Simulation summary

Compound & Space group & System & Functional & Remark & Result & measured \\
\hline
WOCl4 & I4 & - & r²SCANh & - & formation enthalpy -1.36 eV atom⁻¹ & formation enthalpy -671.1 kJ/mol (298.15 K) \\
VAg₂I₃O₁₁ & Pbca, orthorhombic & - & r2SCAN meta-GGA & - & crystal cohesive energy 3.41 eV atom⁻¹ & - \\
andradite garnet Fe₂Ca₃Si₃O₁₂ & - & - & r2SCAN meta-GGA & - & a-axis length 12.065 Å & a = 12.059 Å (andradite) \\
C & Fd3̄m, cubic & structure relaxed at the r²SCAN level & r²SCAN with independent particles and r²SCAN's gap, at long wavelengths & - & optical index n 2.39; Δn 0.000 & refractive index 2.417 (diamond, visible light); C (graphite, P63/mmc): size of the birefringence 0.5 (single crystal) \\
WTe2 & Pmn21 & - & r²SCAN+rVV10, corrected for spin-orbit coupling & - & formation enthalpy -0.10 eV atom⁻¹ & formation enthalpy -38 kJ/mol (single crystal, 298.15 K, fluorine combustion calorimetry) \\
zincblende ZnS & - & - & vdW-DF-cx & - & effective isotropic shear modulus μ 33.3 GPa; aggregate Young's modulus 87.3 GPa; isotropic Poisson's ratio 0.312; elastic modulus C11 104 GPa; elastic modulus C12 64.1 GPa; elastic modulus C13 64.1 GPa & shear modulus 32.3 GPa (sphalerite, isotropic polycrystal average), Young's modulus 73.8 GPa (multispectral grade, hot isostatically pressed), Poisson's ratio 0.31 (cubic, polycrystal, 293 K), C11 98.1 GPa (zinc blende), C12 65 GPa (cubic, single crystal) \\
MnSO4 & Cmcm & - & PBE0 & - & calculated direct gap Eg^dir 6.94 eV & - \\
CsCl-type AgLa & - & - & HSE06+D3 & - & elastic modulus C33 77.2 GPa; elastic modulus C44 30.0 GPa; elastic modulus C66 30.0 GPa & C44 20.9 GPa (270 K, elastic constant measurement) \\
C15 Al₂Sc & - & - & r²SCAN0 & - & formation enthalpy -0.54 eV atom⁻¹ & formation enthalpy -141.6 kJ/mol, or -0.4892 eV/atom (reaction calorimetry) \\
Cr5Si3 & I4/mcm & - & r²SCAN+rVV10 & - & Cr spin moment 2.27 μB; Si spin moment 0.01 μB & - \\
cubic CaZrO3 & Pm-3m & - & HSE06 hybrid DFT & - & atomic volume 13.8 Å³ per atom & volume 12.99 Å³/atom (diffraction) \\
matlockite-type BiOI & - & - & PBE+D3 & the highest of several in any direction & Γ-point LO phonon wavenumber 475 1/cm & - \\
GaPd & P2₁3, cubic & - & rev-vdW-DF2 & - & formation enthalpy -0.64 eV atom⁻¹ & formation enthalpy -143 kJ/mol, or -0.742 eV per atom (give or take 0.024, by high-temperature direct synthesis calorimetry) \\
B2 AlFe & - & - & rev-vdW-DF2 & - & elastic modulus C33 267 GPa; elastic modulus C44 143 GPa; elastic modulus C66 143 GPa & - \\
alpha-Al2O3 & R-3c & - & revPBE+D3 & - & high-frequency dielectric constant 3.24 & electronic permittivity 3.1 (single crystal, 300 K) \\
β-FeB & Pnma, orthorhombic & - & vdW-DF-cx & - & effective isotropic shear modulus μ 140 GPa; aggregate Young's modulus 364 GPa; isotropic Poisson's ratio 0.300; elastic modulus C11 384 GPa; elastic modulus C12 273 GPa; elastic modulus C13 197 GPa & Young's modulus 343.23 GPa (293 K), Poisson's ratio 0.15 \\